DFT results

formula & space group & case & functional & remark & result & experiment \\
\hline
chalcopyrite MgSiP$_2$ & - & +3% [100] uniaxial strain, lateral dimensions fixed & hybrid DFT (HSE06) & - & theoretical E$_g$ 2.0 eV & unstrained MgSiP2 (chalcopyrite, I-42d): band gap = 2.34 eV (UV-vis-NIR transmittance) \\
Zn$_3$PbTeSSe$_2$ & Cm & - & MS2 & doubtful: it includes the strain energy of another functional's geometry & E$_{form}$ -0.5 eV per atom & - \\